{"formula": "Ca2ZnWO6", "sg": "P21/c", "xc": "r2SCAN", "rigidity modulus [GPa]": 68, "Young's modulus [GPa]": 178}
{"formula": "cryolite-type K₃YF₆", "sg": "P2₁/c, #14", "xc": "r2SCAN", "enthalpy of formation [eV per atom]": -3.59}
{"formula": "Ca₈Mg₈ZrO₄(AsO₄)₇F₈", "sg": "C2, #5", "xc": "r2SCANh", "enthalpy of formation [eV per atom]": -2.78}
{"formula": "Ba3SrTa2O9", "sg": "P-3m1", "xc": "G0W0 from r2SCAN", "computed difference between the direct and fundamental G0W0 band gaps without excitonic effects [eV]": 0.07}
{"formula": "FeSb₂Se₄", "sg": "R3̄m, #166", "xc": "r2SCAN+rVV10", "average volume per atom [Å3/atom]": 24.5}
{"formula": "LaV3O9", "sg": "C2221", "xc": "HSEsol", "enthalpy of formation [eV per atom]": -2.74}
{"formula": "ordered Zr₀.₅Ti₀.₅Zn", "sg": "P4/mmm, #123", "xc": "r2SCAN", "rigidity modulus [GPa]": 57, "Young's modulus [GPa]": 148}
{"formula": "Ag₂SiO₃", "sg": "P2₁2₁2₁, #19", "xc": "r2SCAN", "mass density [g/cm3]": 6.01, "formation energy with respect to competing phases [meV atom⁻¹]": 13, "cohesive energy (E_coh) [eV per atom]": 4.71, "experiment": "density = 6070 kg/m³ (orthorhombic)"}
{"formula": "Pb₆InTe₈", "sg": "R3̄, #148", "xc": "r2SCAN+rVV10", "enthalpy of formation [eV per atom]": -0.29}
{"formula": "columbite MgNb₂O₆", "case": "ion: O, by: vacancy, directions: 1", "xc": "a learned potential (on structures that it relaxed and DFT didn't)", "Em(V_O) along the lowest-barrier path (MLIP) [eV]": 1.05}
{"formula": "(011)-oriented Hf₂₄Si₁₅Sb surface", "sg": "Imm2, #44", "xc": "r2SCAN", "surface formation energy [J m-2]": 2.06}
{"formula": "CaSb₄Te₇", "sg": "P3̄m1, #164", "xc": "optB86b-vdW", "total magnetic moment per atom [μ_B/atom]": 0.00}
{"formula": "SrNb2O4", "sg": "Pmmn", "case": "no spin", "xc": "r2SCAN", "average volume per atom [Å3/atom]": 13.4}
{"formula": "Ni₂CrSe₄", "sg": "C2/m, #12", "xc": "r2SCAN", "computed electronic band gap [eV]": 0.00}
{"formula": "Ag₃AsS₄", "sg": "Pmn2₁, #31", "xc": "r2SCAN+rVV10, averaged at 300 K", "⟨mh*⟩ [m0]": 1.56}
{"formula": "ordered Ga₀.₅Al₀.₅P", "sg": "P4̄m2, #115", "xc": "RPA on RPBE's orbitals, for r2SCAN's lowest face", "γ_RPA [J m-2]": 1.10}
{"formula": "Ag2Zn2TeO6", "sg": "C2/m", "xc": "HSE06", "computed smallest valence-to-conduction band separation at the same k-point [eV]": 2.27, "computed energy gap including spin-orbit interaction [eV]": 2.12}
{"formula": "CrOF", "sg": "Pmmn, #59", "xc": "r2SCAN+rVV10", "bulk modulus B [GPa]": 84}
{"formula": "InTa2S4", "sg": "Imm2", "xc": "r2SCAN+rVV10", "bulk modulus B [GPa]": 56}
{"formula": "BaInP", "sg": "Pnma", "xc": "r2SCAN", "mass density [g/cm3]": 5.17, "formation energy with respect to competing phases [meV atom⁻¹]": 133, "cohesive energy (E_coh) [eV per atom]": 3.44}
{"formula": "In₂₄RuAs₇Se₂₄", "sg": "P1, #1", "xc": "r2SCAN+rVV10", "remark": "the magnetic order is undecided", "total magnetic moment per atom [μ_B/atom]": 0.02}
{"formula": "ordered HgTe₀.₂₅Se₀.₇₅", "sg": "Pmm2, #25", "xc": "r2SCAN+rVV10", "total magnetic moment per atom [μ_B/atom]": 0.00}
{"formula": "Ag₂CuSnS₄", "sg": "I4̄2m, #121", "xc": "r2SCAN+rVV10", "total magnetic moment per atom [μ_B/atom]": 0.00}
{"formula": "(011)-oriented Sr₂CaPd₃O₆ surface", "sg": "Fmmm, #69", "xc": "r2SCAN", "surface formation energy [J m-2]": 1.06}
{"formula": "Ca₃In₂O₆", "sg": "Pmc2₁, #26", "xc": "HSEsol", "enthalpy of formation [eV per atom]": -2.46}
{"formula": "(102)-oriented CuCd₂GaTe₄ surface", "sg": "I4̄, #82", "xc": "r2SCAN", "surface formation energy [J m-2]": 0.32}
{"formula": "brannerite-type MnV2O6", "sg": "C2/m", "xc": "HSE06", "computed smallest valence-to-conduction band separation at the same k-point [eV]": 2.11, "experiment": "smallest direct gap = 1.44 eV (powder, diffuse reflectance)"}
{"formula": "Ag2GeTe2S", "sg": "Cmc21", "xc": "r2SCAN", "computed electronic band gap [eV]": 0.22}
{"formula": "dmitryivanovite (CaAl₂O₄)", "xc": "SCAN", "total magnetic moment per atom [μ_B/atom]": 0.00}
{"formula": "Pb₃Bi₂Te₆", "sg": "R3̄m, #166", "xc": "G0W0 from r2SCAN", "one-shot GW band gap [eV]": 1.10}
{"formula": "Fe₂Co₂Al", "sg": "R3̄m, #166", "xc": "r2SCAN+rVV10", "total magnetic moment per atom [μ_B/atom]": 1.69}
{"formula": "(100)-oriented Mg₄Sb₂Te surface", "sg": "I4̄2d, #122", "xc": "r2SCAN+rVV10", "surface formation energy [J m-2]": 0.54}